Simulation summary

Ba2O6SbY (No. 148) by PBEsol => volume per atom 15 A^3/atom
In4Sb3P (Cm), +1% uniaxial strain along [001] by r²SCAN => volume per atom 33 A^3/atom
Sc2ZnO4 (R3m), at 12 GPa by r2SCAN+D3(BJ) => volume per atom 11 A^3/atom
PtSe (No. 131) by LDA => volume per atom 21 A^3/atom
magnesium metavanadate (No. 12) by r2SCANh => volume per atom 13 A^3/atom [observed: volume 11.28 Å³/atom (diffraction)]
Cu2HgS4Si (No. 7) by vdW-DF-cx => volume per atom 19 A^3/atom
tin diselenide (No. 205) by r²SCAN => volume per atom 30 A^3/atom [observed: SnSe2 (P-3m1): volume 25.64 Å³/atom (diffraction)]
Cd2SSe4Zn3 (No. 160), -3% biaxial strain in the (11-20) plane by PBEsol => volume per atom 23 A^3/atom
CaRhO6Cl (P312) by LAK => volume per atom 12 A^3/atom
AlSbSnTe4 (No. 160) by r2SCAN+rVV10 => volume per atom 30 A^3/atom
CoW (No. 51) by r2SCAN+rVV10 => volume per atom 13 A^3/atom
3R-tungsten disulfide (No. 160), at 2 GPa by r2SCAN+rVV10 => volume per atom 17 A^3/atom [observed: WS2 (R3m) at ambient pressure: volume 17.74 Å³/atom (diffraction)]
K2ZnGeCl6 (R3), +3% biaxial strain in the (10-10) plane by B3LYP => volume per atom 37 A^3/atom
AlS3Si (No. 162) by r²SCAN => volume per atom 19 A^3/atom
AlMo3NbTi (No. 38) by PET-MAD-S 1.6 (machine-learned potential) => volume per atom 16 A^3/atom
B2GaP3 (No. 156) by WC => volume per atom 14 A^3/atom